Computed values

Within SevenNet-0 (machine-learned potential), CdB2PbO6 (space group R-3) is found to have a cell volume per atom of 11.8 Å3/atom.
Within HSE06 hybrid DFT, hexagonal magnesium boronitride (+1% biaxial strain in the (11-20) plane) is found to have a cell volume per atom of 12.5 Å3/atom. In experiments on unstrained Mg3BN3 (P63/mmc), the volume is 12.46 Å³/atom (diffraction).
tetragonal Cd2RuSc2 (space group I4/mmm, #139) was studied in r2SCAN meta-GGA, where its cell volume per atom equals 19.5 Å3/atom.
Within HSE06 hybrid DFT, tetragonal HfZnSb (space group P4/nmm, #129) is found to have a cell volume per atom of 21.2 Å3/atom.
Within GGA-PBEsol, orthorhombic La2B3C (space group Imm2, #44) is found to have a cell volume per atom of 12.4 Å3/atom.
Within HSE06 hybrid DFT, NiAs-type niobium(II) sulfide is found to have a cell volume per atom of 15.2 Å3/atom. Measurements on it find a volume of 15.42 Å³/atom (diffraction).
Within PET-MAD-S 1.6 (machine-learned potential), Ba2ZrSnO6 (space group I4/m) is found to have a cell volume per atom of 14.5 Å3/atom.
Within AM05, monoclinic Au2RbKCs2P2 (space group Pm, #6) is found to have a cell volume per atom of 32.3 Å3/atom.
Within r2SCAN meta-GGA, tetragonal Zr2ScZn (space group P4mm, #99) is found to have a cell volume per atom of 21.1 Å3/atom.
KAgTl2O2 (space group Cm) was studied in DFT-LDA, where its cell volume per atom equals 20.0 Å3/atom.
Within GGA-PBEsol, tetragonal AgPd3Zr2 (space group P4mm, #99) is found to have a cell volume per atom of 17.1 Å3/atom.
Within vdW-DF2, tetragonal HgZnNi2Pt8 (space group I4/mmm, #139) is found to have a cell volume per atom of 16.8 Å3/atom.
Within EAM (force field), B2 titanium monoaluminide (space group Pm-3m, #221) is found to have a cell volume per atom of 17.6 Å3/atom.
CsPbSb (space group P3m1) was studied in r2SCAN meta-GGA, where its cell volume per atom equals 43.4 Å3/atom.
InAlPSb (space group Pmc21) was studied in r2SCAN meta-GGA, where its cell volume per atom equals 27.3 Å3/atom.
Au3BiSe4 (space group I-42m) was studied in GGA-PBEsol, where its cell volume per atom equals 27.0 Å3/atom.